Computed values

Compound, Symmetry, experiment, Theory, Result
KInMo2O8, Pnma, -, r2SCAN meta-GGA, In quadrupolar coupling constant CQ (absolute value) 41.7 MHz; highest NQR transition frequency for In 6.88 MHz
trigonal ZnPuCl6, #162, -, r2SCAN+rVV10, Cl quadrupolar coupling constant CQ (absolute value) 16.9 MHz; highest NQR transition frequency for Cl 9.14 MHz
rhombohedral Ba3CeCrS6, #167, -, r2SCAN+rVV10, Cr quadrupolar coupling constant CQ (absolute value) 2.08 MHz; highest NQR transition frequency for Cr 1.04 MHz; sulfur electric field gradient (Vzz) 5.43 ×10²¹ V/m²; (Vxx − Vyy)/Vzz at the S site 0.22; S quadrupolar coupling constant CQ (absolute value) 9.11 MHz; highest NQR transition frequency for S 4.59 MHz
monoclinic BaMnSe2, #14, -, r2SCAN+rVV10, Mn quadrupolar coupling constant CQ (absolute value) 15.9 MHz; highest NQR transition frequency for Mn 4.25 MHz
orthorhombic La2PdCu, #38, -, r2SCAN meta-GGA, Cu quadrupolar coupling constant CQ (absolute value) 15.4 MHz; highest NQR transition frequency for Cu 8.61 MHz
tetragonal La2MgPd4Zn3, #115, -, r2SCAN meta-GGA, Mg quadrupolar coupling constant CQ (absolute value) 0.645 MHz; highest NQR transition frequency for Mg 0.194 MHz
tetragonal LaCoSiN, #129, -, r2SCAN meta-GGA, Co quadrupolar coupling constant CQ (absolute value) 19.9 MHz; highest NQR transition frequency for Co 4.26 MHz; silicon electric field gradient (Vzz) -0.70 ×10²¹ V/m²; (Vxx − Vyy)/Vzz at the Si site 0.00; nitrogen electric field gradient (Vzz) -0.20 ×10²¹ V/m²; (Vxx − Vyy)/Vzz at the N site 0.00
monoclinic Y3CoGa, #12, -, r2SCAN meta-GGA, Ga quadrupolar coupling constant CQ (absolute value) 12.5 MHz; highest NQR transition frequency for Ga 6.35 MHz
MgAg4Al, Amm2, -, r2SCAN meta-GGA, Al quadrupolar coupling constant CQ (absolute value) 1.27 MHz; highest NQR transition frequency for Al 0.374 MHz
tetragonal Ti2CoRh, #123, -, r2SCAN meta-GGA, Co quadrupolar coupling constant CQ (absolute value) 21.1 MHz; highest NQR transition frequency for Co 4.51 MHz; rhodium electric field gradient (Vzz) 4.87 ×10²¹ V/m²; (Vxx − Vyy)/Vzz at the Rh site 0.00
trigonal RbLiBiF6, #163, -, r2SCAN meta-GGA, Li quadrupolar coupling constant CQ (absolute value) 0.042 MHz; highest NQR transition frequency for Li 0.021 MHz; bismuth electric field gradient (Vzz) 6.55 ×10²¹ V/m²; (Vxx − Vyy)/Vzz at the Bi site 0.00; Bi quadrupolar coupling constant CQ (absolute value) 66.8 MHz; highest NQR transition frequency for Bi 11.1 MHz
monoclinic La8Ga2Sb, #12, -, r2SCAN meta-GGA, Sb quadrupolar coupling constant CQ (absolute value) 63.9 MHz; highest NQR transition frequency for Sb 17.6 MHz
cubic Rb2AcPuO6, #225, -, r2SCAN+U, O quadrupolar coupling constant CQ (absolute value) 3.00 MHz; highest NQR transition frequency for O 0.900 MHz
orthorhombic RbTlCu2Cl4, #23, -, r2SCAN+rVV10, Cl quadrupolar coupling constant CQ (absolute value) 18.7 MHz; highest NQR transition frequency for Cl 9.52 MHz
alpha-LiAlH4, P21/c, "quadrupole coupling 3.9 MHz (for Al, for ²⁷Al)", r2SCAN meta-GGA, Al quadrupolar coupling constant CQ (absolute value) 3.52 MHz; highest NQR transition frequency for Al 1.03 MHz
Na2SrGdF8, I-4m2, -, r2SCAN meta-GGA, Gd quadrupolar coupling constant CQ (absolute value) 21.4 MHz; highest NQR transition frequency for Gd 10.7 MHz; fluorine electric field gradient (Vzz) 3.72 ×10²¹ V/m²; (Vxx − Vyy)/Vzz at the F site 0.48
rhombohedral La2Ir3Ga, #166, -, r2SCAN meta-GGA, Ga quadrupolar coupling constant CQ (absolute value) 24.2 MHz; highest NQR transition frequency for Ga 12.1 MHz
monoclinic RbK2GdF6, #12, -, r2SCAN meta-GGA, K quadrupolar coupling constant CQ (absolute value) 2.50 MHz; highest NQR transition frequency for K 1.40 MHz; gadolinium electric field gradient (Vzz) -4.30 ×10²¹ V/m²; (Vxx − Vyy)/Vzz at the Gd site 0.66; Gd quadrupolar coupling constant CQ (absolute value) 132 MHz; highest NQR transition frequency for Gd 70.6 MHz
Cs2Mg2S3, C2/m, -, r2SCAN+rVV10, Mg quadrupolar coupling constant CQ (absolute value) 4.41 MHz; highest NQR transition frequency for Mg 1.18 MHz
monoclinic CoGe, #12, -, r2SCAN meta-GGA, Ge quadrupolar coupling constant CQ (absolute value) 34.7 MHz; highest NQR transition frequency for Ge 5.79 MHz
tetragonal BiGaRuO6, #102, -, r2SCAN meta-GGA, Ga quadrupolar coupling constant CQ (absolute value) 13.1 MHz; highest NQR transition frequency for Ga 6.55 MHz; ruthenium electric field gradient (Vzz) 13.1 ×10²¹ V/m²; (Vxx − Vyy)/Vzz at the Ru site 0.05; Ru quadrupolar coupling constant CQ (absolute value) 145 MHz; highest NQR transition frequency for Ru 43.6 MHz
monoclinic RbNbI6, #15, -, r2SCAN+rVV10, Nb quadrupolar coupling constant CQ (absolute value) 7.75 MHz; highest NQR transition frequency for Nb 1.19 MHz
orthorhombic HfMoMn, #74, -, r2SCAN meta-GGA, Mo quadrupolar coupling constant CQ (absolute value) 4.12 MHz; highest NQR transition frequency for Mo 1.24 MHz; manganese electric field gradient (Vzz) -1.78 ×10²¹ V/m²; (Vxx − Vyy)/Vzz at the Mn site 0.83; Mn quadrupolar coupling constant CQ (absolute value) 14.2 MHz; highest NQR transition frequency for Mn 3.86 MHz
orthorhombic Sr2RhPdBi2, #72, -, r2SCAN+rVV10, Bi quadrupolar coupling constant CQ (absolute value) 36.0 MHz; highest NQR transition frequency for Bi 5.75 MHz
BiNbO4, C2, -, r2SCAN meta-GGA, Nb quadrupolar coupling constant CQ (absolute value) 114 MHz; highest NQR transition frequency for Nb 18.8 MHz
tetragonal ScZr2SnC, #123, -, r2SCAN meta-GGA, Zr quadrupolar coupling constant CQ (absolute value) 109 MHz; highest NQR transition frequency for Zr 32.3 MHz; tin electric field gradient (Vzz) -1.20 ×10²¹ V/m²; (Vxx − Vyy)/Vzz at the Sn site 0.00; carbon electric field gradient (Vzz) 0.64 ×10²¹ V/m²; (Vxx − Vyy)/Vzz at the C site 0.00
Chevrel phase LiMo6S8, -, -, r2SCAN meta-GGA, Mo quadrupolar coupling constant CQ (absolute value) 1.43 MHz; highest NQR transition frequency for Mo 0.396 MHz
hexagonal Sc3Ni2RuGa3, #189, -, r2SCAN meta-GGA, Ni quadrupolar coupling constant CQ (absolute value) 28.2 MHz; highest NQR transition frequency for Ni 14.1 MHz; ruthenium electric field gradient (Vzz) 7.23 ×10²¹ V/m²; (Vxx − Vyy)/Vzz at the Ru site 0.00; Ru quadrupolar coupling constant CQ (absolute value) 80.5 MHz; highest NQR transition frequency for Ru 24.1 MHz
orthorhombic BaMgH4, #63, -, r2SCAN meta-GGA, Mg quadrupolar coupling constant CQ (absolute value) 9.10 MHz; highest NQR transition frequency for Mg 2.67 MHz
hexagonal ScGaS2, #194, -, r2SCAN meta-GGA, Ga quadrupolar coupling constant CQ (absolute value) 5.59 MHz; highest NQR transition frequency for Ga 2.80 MHz; sulfur electric field gradient (Vzz) 1.37 ×10²¹ V/m²; (Vxx − Vyy)/Vzz at the S site 0.00; S quadrupolar coupling constant CQ (absolute value) 2.31 MHz; highest NQR transition frequency for S 1.15 MHz
Li3BaMnN3, R-3, -, r2SCAN meta-GGA, Ba quadrupolar coupling constant CQ (absolute value) 75.6 MHz; highest NQR transition frequency for Ba 37.8 MHz; manganese electric field gradient (Vzz) 1.63 ×10²¹ V/m²; (Vxx − Vyy)/Vzz at the Mn site 0.00; Mn quadrupolar coupling constant CQ (absolute value) 13.0 MHz; highest NQR transition frequency for Mn 3.91 MHz
tetragonal NbPd3Al2, #123, -, r2SCAN meta-GGA, Al quadrupolar coupling constant CQ (absolute value) 0.263 MHz; highest NQR transition frequency for Al 0.079 MHz